Calculations on Hf8C3N3 (Cm) (Cm order with 67% unlike pairs) with SevenNet-0 (machine-learned potential) yield a lowest optical-branch frequency at the BZ center (negative for an imaginary mode) of 72.58 cm^-1.
With PET-MAD-S 1.6 (machine-learned potential), we obtain for YGaSc2Al2N6 (C2) (at 2 GPa) an average volume per atom of 10.6 Å3/atom.
Calculations on copper disulfide (Pnnm) with PBE yield a longest S–X distance (X = first-shell neighbor) of 2.034 Å.
With r2SCAN, we obtain for Zn5S3Te2 (R3m) (remark: without LO-TO splitting) a highest-frequency Γ mode without LO–TO splitting of 332 cm^-1.
With PET-OMAD-S (machine-learned potential), we obtain for La2AgZnSb4 (P-4m2) a lowest optical-branch frequency at the BZ center (negative for an imaginary mode) of 36.54 cm^-1.
Calculations on C3Si5 (Cm) with LDA (remark: doubtful: it includes the strain energy of another functional's geometry) yield a formation enthalpy of 0.17 eV per atom.
Calculations on Mo2S3Se (P3m1) with PBEsol yield a calculated energy gap of 0.64 eV. When Mo2S3Se (alloy, P63/mmc) is measured, the optical gap is 1.79 eV (1 layer, photoluminescence).
With MACE-MPA-0 (machine-learned potential), we obtain for AgNi (P3m1) a formation enthalpy of 0.22 eV per atom.
With PBEsol+U, we obtain for ScCu2InO4 (C2/m) (+1% biaxial strain in the (010) plane) an electron band mass of 0.46 m0.
Calculations on TiTaGe2 (P4/mmm) with PBEsol yield a density of electronic states g(E) within roughly 0.2 eV on either side of the Fermi level of 0.819 states/eV per atom and a mean Fermi velocity ⟨v_F⟩ of 3.928 10⁵ m/s.
With GW (G0W0 from PBE), we obtain for Ca2H2ClBr (P4mm) (-2% biaxial strain in the (001) plane) a calculated energy gap of 6.23 eV.
Calculations on TaWCN (Pmm2) with MS2 yield a density of electronic states g(E) within roughly 0.2 eV on either side of the Fermi level of 0.073 states/eV per atom.
With MACE-MPA-0 (machine-learned potential), we obtain for BZT (barium zinc tantalate) an average volume per atom of 14.3 Å3/atom.
With LDA, we obtain for CuGe2SnTe5 (P3m1) (remark: doubtful: it includes the strain energy of another functional's geometry) a formation enthalpy of -0.04 eV per atom.
With r2SCAN, we obtain for PbSiGe2 (P-4m2) (+1% biaxial strain in the (001) plane) a density of electronic states g(E) within roughly 0.2 eV on either side of the Fermi level of 0.051 states/eV per atom, a strain energy per atom of 1.431 meV/atom and a mean in-plane stress σ_∥ (positive = tensile) of 0.995 GPa.
With PBE+D3(BJ), we obtain for 3R-WS2 (R3m) (-3% biaxial strain in the (0001) plane) a strain perpendicular to the (0001) plane of 1.534 %.